First-principles data

Within SCAN, a neutral Sn vacancy in Cd2SnO4 (Pbam) (28-atom cell, from the pure elements) (remark: doubtful: it includes the strain energy of another functional's geometry) is found to have a formation energy of 11.2 eV. The (010) facet of Cd3SSe2 (Cc, No. 9) (19.1 Å thin film) was studied in OFR2, where its electron affinity equals 4.5 eV. Within WC, the (100) surface of Cs3AgF4 (Immm) (10.1 Å film) is found to have an ionization energy of 2.8 eV. Within HSE, a neutral vacancy on the lead sublattice (VPb) (site 2 of 4) in Pb6SeTe5 (Pmmm, No. 47) (24-atom simulation cell, with respect to the elemental phases) (remark: doubtful: it includes the strain energy of another functional's geometry) is found to have a formation energy of 2.5 eV. Mercury-site gallium (GaHg) (site 3 of 3) in Hg3SeTe5Zn3 (Pm, No. 6) (1 of 6 replaced) was studied in r²SCAN, where its lattice constant a equals 6.274 Å, its lattice constant b equals 4.435 Å, its lattice constant c equals 13.25 Å, its mean distance from the doped site to its 4 nearest neighbours equals 2.717 Å and its change in volume per atom equals -0.187 %. A neutral vacancy on the scandium sublattice (VSc) in Bi3O6Sc (P21/c, No. 14) (40-atom simulation cell, with respect to the elemental phases) was studied in r²SCAN, where its formation energy equals 10.5 eV. CGeHf6Si2Ta2 (C2, No. 5) was studied in MS2 (remark: doubtful: it includes the strain energy of another functional's geometry), where its formation energy equals -0.5 eV per atom. Within GGA-PBEsol, Ag3Al4 (R3, No. 146) is found to have a density of states within about 0.4 eV of the Fermi level of 0.330 states/eV per atom. Within HISS, the (11-20) facet of LaScO3 (lanthanum scandate) (P-6m2, No. 187) (8.9 Å thin film) is found to have a computed smallest direct gap of 2.780 eV. Measurements on bulk LaScO3 (Pnma) find a band gap of 6.0 eV (onset of optical conductivity). Within GGA-PBEsol, germanium-site tin (SnGe) in CaGe3Rh6Sb (P-6m2, No. 187) (1 of 9 replaced) is found to have a density of states within about 0.4 eV of the Fermi level of 0.409 states/eV per atom. The (101) facet of CaLa4N4 (I4/m, No. 87) (8.9 Å thin film) was studied in HSE, where its work function equals 2.6 eV. Ba substituting for Rb in Cs2RbAlCl6 (Fm-3m) (1 in 4) was studied in HSE, where its substitution energy equals 1.2 eV. Within GGA-PBEsol, a neutral zirconium-on-zinc antisite defect (ZrZn) in Cu2ZnZr (Fm-3m, No. 225) (supercell of 32 atoms) is found to have a density of states within about 0.4 eV of the Fermi level of 0.506 states/eV per atom. Within DFT-LDA, a neutral native nickel interstitial (Ni_{i}) in Mg11NiSr (P-1, No. 2) (26-atom simulation cell, with respect to the elemental phases) (remark: doubtful: it includes the strain energy of another functional's geometry) is found to have a formation energy of -0.2 eV. ordered Cs0.5Rb0.5ICl6 (R-3m, No. 166) was studied in PET-MAD-S 1.6+D3(BJ) (machine-learned potential), where its formation energy equals -0.9 eV per atom. Within PET-OMat-S (machine-learned potential), ordered Hf2.5Zr0.5Fe4In (C2/m, No. 12) is found to have a volume of 15 Å³ per atom. Within r2SCAN+SOC, the (110) facet of AsMoP (C2/m, No. 12) (11.8 Å thin film) is found to have a density of states within about 0.2 eV of the Fermi level of 0.454 states/eV per atom. A (100) thin film of CaRbSb (film thickness ~11 Å) was studied in vdW-DF3-opt2, where its electron affinity equals 2.6 eV. Within r²SCAN, Cd2Hg4S3Se3 (Cm) (remark: doubtful: the k-mesh, or the interpolation on it, may be too coarse) is found to have a median energy of the optical transitions of 3.504 eV. Within GGA-PBEsol, Ag2Au6Sn (Imm2, No. 44) is found to have a computed band gap of 0.0 eV. Within r²SCAN, the (100) facet of As3CuGe2 (Imm2, No. 44) (7.9 Å thin film) is found to have a mean distance to the nearest neighbour of 2.393 Å, a distance between the film's outermost nuclei of 6.773 Å and a shortest distance between two atoms of 2.328 Å. Tin-site cadmium (CdSn) in CuRuSn4 (Fmmm, No. 69) (1 of 16 replaced) was studied in r²SCAN, where its lattice constant a equals 9.287 Å, its lattice constant b equals 9.370 Å, its lattice constant c equals 11.08 Å, its mean distance from the doped site to its 13 nearest neighbours equals 3.152 Å and its change in volume per atom equals -0.347 %. Aluminum-site tin (SnAl) (7-fold site) in Al3Cu2Sr (Cmcm, No. 63) (1 of 12 replaced) was studied in HSEsol, where its density of states within about 0.4 eV of the Fermi level equals 0.172 states/eV per atom. Within r²SCAN, aluminum-site titanium (TiAl) in AlC2Zr3 MAX phase (P63/mmc, No. 194) (1 of 6 replaced) is found to have a lattice constant a of 3.327 Å, a lattice constant c of 19.94 Å, a mean distance from the doped site to its 12 nearest neighbours of 3.189 Å and a change in volume per atom of -0.462 %. Within BEEF-vdW, the (001) surface of Hf5Bi4 (I4/m) (7.6 Å film) is found to have a work function of 4.3 eV. Ag substituting for Cu in CoCuF6 (C2/m) (1 in 4) was studied in HSE (remark: doubtful: the run may have ended in a false, metastable or unconverged electronic or spin state), where its computed widest gap near the Fermi level equals 2.562 eV, its computed gap between filled and empty levels equals 2.562 eV and its net spin moment of the cell equals 18 μB. Sulfur-site tellurium (TeS) (site 1 of 2) in Hf2S4Se2Ta (P-3m1, No. 164) (6.25% Te substitution) was studied in HSE06+D3(BJ) (remark: doubtful: the k-mesh, or the interpolation on it, may be too coarse), where its density of states within about 0.4 eV of the Fermi level equals 0.206 states/eV per atom. Within MACE-MPA-0+D3(BJ) (machine-learned potential), Zr substituting for In in Ba3In2O6 (I4/mmm) (1 in 6) is found to have a substitution energy of -5.3 eV. Within GGA-PBEsol, yttrium-site lanthanum (LaY) in Ba2CaTe4Y (P2/m, No. 10) (1 of 4 replaced) is found to have a substitution energy of -0.3 eV. A neutral H interstitial in Ta3Ti2VC6 (P-1) (24-atom cell, from the pure elements) was studied in GGA-PBEsol, where its formation energy equals 1.1 eV. Within GGA-PBEsol, the (001) surface of epsilon1-Cu3Ge (Pmmn) (13.5 Å film) is found to have a surface energy of 1.1 J/m². Within optB88-vdW, Ba2GaMg4Sn3 (C222, No. 21) is found to have a density of states within about 0.4 eV of the Fermi level of 0.361 states/eV per atom.